Q: What does EAM (force field) give for the (100) surface of TaW in P-1 (10.5 Å film)?
A: The specific surface energy is 2.63 J/m².

Task: estimate the DFT (r2SCAN) result for Ta₉Re₂Si₁₆ in P1 (two solute atoms near each other).
Answer: density of electronic states g(E) within roughly 0.4 eV on either side of the Fermi level 0.322 states/eV per atom and pair interaction energy (negative = attractive) -1.359 eV

Task: estimate the DFT-PBEsol result for a neutral Mn vacancy defect (next to 8 Ti) in Ti₂NbMn₃ in P4/mmm (24-site supercell, all Δμ = 0 relative to the elemental phases).
Answer: E_f 2.11 eV

Task: estimate the DFT (r2SCAN) result for the Ta₃TiC₄ (112̄0) surface in R3̄m (7.8-Å-thick slab).
Answer: specific surface energy 3.59 J/m²

Q: What does DFT (r2SCAN) give for the (0001) surface of Sc2Te3 in R-3c (9.9 Å film)?
A: The specific surface energy is 0.05 J/m².

Task: estimate the BEEF-vdW result for a neutral Rh vacancy (14-fold site) in Rh3In4 in R-3m (28-atom cell).
Answer: density of electronic states g(E) within roughly 0.4 eV on either side of the Fermi level 0.483 states/eV per atom

Q: What does PET-OMat-S (machine-learned potential) give for a neutral Pd vacancy defect (site 3 of 3) in Ca₆Pd₅Ag in Cmmm (36-site supercell, all Δμ = 0 relative to the elemental phases)?
A: The E_f is 1.17 eV.

Task: estimate the PET-OMAD-S (machine-learned potential) result for Nb2Mo3 in P4/mmm.
Answer: isotropic shear modulus μ (Hill approximation) 67.28 GPa, Hill-averaged Young's modulus 182.6 GPa, C11 349.2 GPa, C12 145.8 GPa, C13 144.6 GPa and C33 347.6 GPa

Task: estimate the DFT (r2SCAN) result for the (101) surface of Nb3B2 in P4/mbm (5.8 Å film).
Answer: calculated band gap 0.00 eV
In the lab, bulk Nb3B2 (P4/mbm) shows a band gap of 0 eV (metallic, no gap).

Task: estimate the DFT (r2SCAN) result for TaPtSi in Pnma.
Answer: ρ 14.80 g/cm^3, average nearest-neighbour interatomic distance 2.472 angstrom, unit-cell parameter a 6.442 angstrom, cell parameter along the b axis 3.805 angstrom, c-axis lattice parameter 7.400 angstrom and mean bond length at the Ta site for 13-fold coordination 2.895 angstrom
Measurements on it find a = 6.399, b = 3.815, c = 7.367 Å (powder XRD, on the paper's own axes).

Task: estimate the PET-OMat-S (machine-learned potential) result for a neutral Co vacancy defect (site 2 of 3) in Ru₂RhCo₃Al₆ in Pm (36-site supercell, all Δμ = 0 relative to the elemental phases).
Answer: E_f 1.47 eV

Task: estimate the DFT-PBEsol result for a neutral Te vacancy defect (next to 3 Hf) in a sheet of Hf₂NbTe₆ (supercell of 27 atoms).
Answer: work function φ 4.75 eV